First-principles data

According to HSE06, In5GaP4Sb2 (Pmm2) (+1.6% biaxial strain in the (010) plane) has a calculated smallest valence-to-conduction band gap at the same k-point of 0.301 eV. According to SCAN, MgZn5Se2Te4 (P3m1) (+2.25% uniaxial strain parallel to [1-100]) has a calculated smallest valence-to-conduction band gap at the same k-point of 1.030 eV. At the HSE06+D3(BJ) level, C28H18N6 (P-1) shows a calculated smallest valence-to-conduction band gap at the same k-point of 0.480 eV. According to r2SCAN, Na4TeO5 (I4) ((110)-plane biaxial strain: +0.5%) has a calculated smallest valence-to-conduction band gap at the same k-point of 2.601 eV. At the HSE06 level, HgPbZn2S3Se (Cm) shows a calculated smallest valence-to-conduction band gap at the same k-point of 2.084 eV and a harmonic mean of the directional hole effective masses of 0.505 m₀. At the GW (G0W0 from r2SCAN) level, Na2CdGeSe3Te (Cm) shows a calculated smallest valence-to-conduction band gap at the same k-point of 2.163 eV. According to MS-PBEl, Be3HgS4 (P-43m) has a calculated smallest valence-to-conduction band gap at the same k-point of 2.611 eV. According to HSE06, LaLu2TaO7 (Cmcm) (+1.5% biaxial strain in the (001) plane, other dimensions held) has a calculated smallest valence-to-conduction band gap at the same k-point of 5.332 eV and a median optical transition energy of 10.34 eV. At the HSE06@PBE level, SrBi2O6 (P-31m) (at 7.5 GPa) shows a calculated smallest valence-to-conduction band gap at the same k-point of 3.084 eV. At the PBEsol+D3(BJ) level, C5H5ClIAs (P21/m) (at 2 GPa) shows a calculated smallest valence-to-conduction band gap at the same k-point of 2.356 eV. According to GW (G0W0 from HSE06), InGa4PSb4 (I-4) (at the lattice parameters of InAl4PSb4) has a calculated smallest valence-to-conduction band gap at the same k-point of 1.046 eV. According to HSE06+D3, C6H4BBrO2 (C2/c) has a calculated smallest valence-to-conduction band gap at the same k-point of 4.837 eV. According to HSE06, CdHg3Zn3Te7 (R3m) ((0001)-plane biaxial strain: -1.2%) has a calculated smallest valence-to-conduction band gap at the same k-point of 0.751 eV. According to HSE06+D3, C4F6 (R-3m) (+3% biaxial strain in (0001), no Poisson relaxation) has a calculated smallest valence-to-conduction band gap at the same k-point of 7.753 eV, an E_strain of -0.497 meV/atom and an avg. in-plane stress (+ = tension) of 0.433 GPa. According to HISS+SOC, AuCoO2 (P63/mmc) (-2.25% uniaxial strain parallel to [0001]) has a calculated smallest valence-to-conduction band gap at the same k-point of 2.418 eV. According to HSE06, Cs3Cu2I (P4/mmm) (remark: doubtful: the gap is so narrow that the bands may be crossed or inverted) has a calculated smallest valence-to-conduction band gap at the same k-point of 1.099 eV. According to DD-r2SCANH, AgSc4AlSe8 (P-42m) (-1.2% uniaxial strain along [100]) has a calculated smallest valence-to-conduction band gap at the same k-point of 2.910 eV. At the PBEsol level, ZnAl2HfN4 (I-42m) shows a calculated smallest valence-to-conduction band gap at the same k-point of 3.194 eV. According to HSE06, CsHgN3O6 (R3) has a calculated smallest valence-to-conduction band gap at the same k-point of 3.545 eV. According to CAM-B3LYP, Cs2TlAs (Amm2) has a calculated smallest valence-to-conduction band gap at the same k-point of 2.885 eV. According to HSE06, tetragonal scheelite BiVO4 (I41/a) has a calculated smallest valence-to-conduction band gap at the same k-point of 3.493 eV and a harmonic mean of the directional hole effective masses of 1.102 m₀. In experiments on N2 (Pa-3), the optical gap is 8.5 eV (film, 6 K, VUV absorption). According to PBEsol+D3, N (C2221) (at p = 1.5 GPa) (remark: doubtful: it relaxed to a cell whose proportions differ from the given one's by over 8%) has a calculated smallest valence-to-conduction band gap at the same k-point of 6.587 eV. According to DD-r2SCANH, AuS2Cl (C2221) has a calculated smallest valence-to-conduction band gap at the same k-point of 2.055 eV. At the DD-r2SCANH level, C4H5N3O2 (P1) shows a calculated smallest valence-to-conduction band gap at the same k-point of 5.051 eV.